Simulation summary

| crystal | symmetry | system | measured | method | remark | result |
|---|---|---|---|---|---|---|
| monoclinic AuAlS$_2$ | P2/c | +0.75% uniaxial deformation along [001] | - | r2SCAN+rVV10 | - | calculated E$_g$ 0.9 eV |
| tetragonal SrMgAg$_5$ | I$\bar{4}$m2 | - | - | r²SCAN | - | mean atomic volume 21 Å3/atom |
| tetragonal TiTaCu | P4/nmm | keeping the TiWCu lattice | - | r²SCAN | - | average nearest-neighbor distance 2.629 Å; mean distance d$_{avg}$ of the 14 nearest atoms from the Ta site 2.922 Å |
| orthorhombic Ti$_3$Se | Cmcm | - | - | r²SCAN | - | formation enthalpy -0.7 eV/atom |
| hexagonal SrHOBr | P6$_3$mc | - | - | LDA | - | formation enthalpy -2.3 eV/atom |
| HfGa2Al3 | P-4m2 | - | - | SevenNet-0 (machine-learned potential) | - | mean atomic volume 18 Å3/atom |
| rhombohedral In$_2$GaAl$_2$Sb$_5$ | R3m | at p = 2 GPa | - | GAM | doubtful: the result may have an error that comes from the set-up or the analysis; without LO-TO splitting | maximum zone-center phonon frequency (no LO-TO splitting) 315 cm⁻¹ |
| Mo3Co3Al2 | R32 | - | - | r²SCAN | - | mean atomic volume 13 Å3/atom |
| orthorhombic Ga$_2$AlN$_2$P | Imm2 | - | - | MACE-MPA-0 (machine-learned potential) | - | Debye temperature derived from elastic moduli 489.1 K |
| monoclinic TeBr$_3$ | Cm | - | - | r2SCAN+D3(BJ) | - | lowest optical phonon frequency at Γ (imaginary shown as negative) 31.04 cm⁻¹ |
| VNbC2 | Pmm2 | - | - | r2SCAN+rVV10 | - | N(E) within ~0.2 eV of E$_F$ 0.895 states/eV per atom; mean Fermi velocity ⟨v$_F$⟩ 2.681 10⁵ m/s |
| La4AgAl | P4/mmm | - | - | r²SCAN | - | N(E) within ~0.4 eV of E$_F$ 1.129 states/eV per atom |
| tetragonal GaAl$_2$N$_3$ | P4/nmm | ε$_{biax}$ = +2.4% in the (110) plane, all other strains zero | GaAl2N3 (alloy, P63mc): band gap = 4.87 eV (film, optical transmittance and reflectance) | HSE06 | - | calculated smallest valence-to-conduction band gap at the same k-point 3.412 eV |
| orthorhombic PbGe | Imm2 | - | - | GGA-PBEsol | without LO-TO splitting | maximum zone-center phonon frequency (no LO-TO splitting) 243 cm⁻¹ |
| trigonal ordered Ge$_{0.25}$Si$_{0.75}$ | P3m1 | - | Ge0.25Si0.75 (diamond-type random alloy, Fd-3m): highest zone-centre phonon = 502 cm⁻¹ (film, 300 K, Raman scattering) | r²SCAN | without LO-TO splitting | maximum zone-center phonon frequency (no LO-TO splitting) 499 cm⁻¹ |
| V2AlC | R-3m | - | - | HSE06 | without LO-TO splitting | maximum zone-center phonon frequency (no LO-TO splitting) 732 cm⁻¹ |
| tetragonal ordered Mg$_{0.5}$Cd$_{0.5}$Se | P$\bar{4}$m2 | +0.75% (100) biaxial strain | - | LDA | - | strain energy 0.645 meV atom⁻¹; average in-plane stress (σ$_{xx}$ + σ$_{yy}$)/2 (tensile > 0) 0.596 GPa |
| rhombohedral NaAuF$_6$ | R$\bar{3}$ | - | - | HSE06 | - | calculated E$_g$ 4.3 eV |
| Cd2YAsO6 | R3 | - | - | r²SCAN | - | calculated smallest valence-to-conduction band gap at the same k-point 2.505 eV |
| CuRh2Pt | I-4m2 | - | - | r2SCAN+SOC | - | mean atomic volume 14 Å3/atom |
| tetragonal SrMg$_2$In$_2$ | I4/mmm | - | - | AM05 | - | N(E) within ~0.2 eV of E$_F$ 0.445 states/eV per atom |
| PbHgS2 | P3m1 | - | - | GGA-PBEsol | - | formation enthalpy -0.3 eV/atom |
| rhombohedral MnFeF$_6$ | R$\bar{3}$ | - | - | r²SCAN | not the ground state; without LO-TO splitting | maximum zone-center phonon frequency (no LO-TO splitting) 573 cm⁻¹ |
| rhombohedral LaAuSeTe | R$\bar{3}$m | keeping the LaAgSeTe lattice | - | SevenNet-l3i5 (machine-learned potential) | - | lowest optical phonon frequency at Γ (imaginary shown as negative) 27.62 cm⁻¹ |